{"compound": "cubic NiTi2", "space_group": "No. 227", "system": "at 3 GPa", "method": "AM05", "remark": "doubtful: the average over energy may be far from the value at the Fermi level itself, and can even change the other way", "density of states N(E) averaged over approximately EF ± 0.4 eV [states/eV per atom]": 1.460}
{"compound": "rhombohedral ordered Si0.5Ge0.5", "space_group": "No. 166", "method": "PET-MAD-S 1.6 (machine-learned potential)", "mean atomic volume [Å^3/atom]": 21.4}
{"compound": "tetragonal NiFe2", "space_group": "No. 139", "method": "DFT (LDA)", "computed E_gap [eV]": 0.00}
{"compound": "cubic SrHF (strontium hydride fluoride)", "space_group": "No. 216", "system": "+0.75% biaxial strain in the (001) plane", "method": "AM05", "computed E_gap [eV]": 4.51}
{"compound": "tetragonal Pd6PtFe", "space_group": "No. 123", "method": "SevenNet-l3i5 (machine-learned potential)", "Voigt–Reuss–Hill shear modulus [GPa]": 57.12, "isotropic Young's modulus in the Voigt–Reuss–Hill (VRH) scheme [GPa]": 151.0, "stiffness matrix element C11 [GPa]": 186.6, "stiffness matrix element C12 [GPa]": 130.1, "stiffness matrix element C13 [GPa]": 116.4, "stiffness matrix element C33 [GPa]": 173.2}
{"compound": "InGa4Al3Sb8", "space_group": "R3m", "system": "+2.4% biaxial strain in the (10-10) plane", "method": "DFT (PBEsol)", "mean atomic volume [Å^3/atom]": 30.5}
{"compound": "tetragonal NbBiBa2O6", "space_group": "No. 123", "system": "at 6 GPa", "method": "DFT (PBE)", "lattice constant a [Å]": 4.266, "lattice constant c [Å]": 8.508, "crystallographic density Dx [g cm⁻³]": 7.212, "mean NN distance [Å]": 2.242, "minimum first-shell coordination distance d_min of Nb [Å]": 1.917, "longest Nb–neighbour distance in the first coordination sphere [Å]": 2.133}
{"compound": "hexagonal GaBNP", "space_group": "No. 187", "method": "HSE06@PBE", "computed E_gap [eV]": 1.49}
{"compound": "Au3Bi2PS6", "space_group": "P-3m1", "method": "DFT (r2SCAN)", "density of states N(E) averaged over approximately EF ± 0.4 eV [states/eV per atom]": 0.206}
{"compound": "rhombohedral MgSiN2 (magnesium silicon nitride)", "space_group": "No. 166", "method": "AM05", "mean atomic volume [Å^3/atom]": 8.6}
{"compound": "alpha-beryllium dichloride", "space_group": "No. 72", "system": "+1.2% biaxial strain in the (001) plane", "method": "PET-OMat-S+D3(BJ) (machine-learned potential)", "mean atomic volume [Å^3/atom]": 22.4, "measured": "unstrained BeCl2 (Ibam): volume = 22.58 Å³/atom (diffraction)"}
{"compound": "orthorhombic ordered In0.25Ga0.75N", "space_group": "No. 31", "method": "HSE06@PBE", "computed E_gap [eV]": 2.18, "measured": "In0.25Ga0.75N (alloy, wurtzite, P63mc): band gap = 2.71 eV (film, spectroscopic ellipsometry)"}
{"compound": "hexagonal AlPN2", "space_group": "No. 187", "method": "PBEsol+D3(BJ)", "mean atomic volume [Å^3/atom]": 11.8}
{"compound": "monoclinic ordered Zr0.5Ti0.5I4", "space_group": "No. 3", "method": "PBE+D3(BJ)", "average nearest-neighbor distance at the 6-coordinate Zr site [Å]": 2.864}
{"compound": "perovskite-type RbNbO3", "space_group": "Amm2", "method": "DFT (PBE)", "mean atomic volume [Å^3/atom]": 14.6, "measured": "volume = 13.63 Å³/atom (300 K, diffraction)"}
{"compound": "Rb5PBr2", "space_group": "P4/mmm", "method": "PBE+D3", "CBM effective mass [m_e]": 0.25}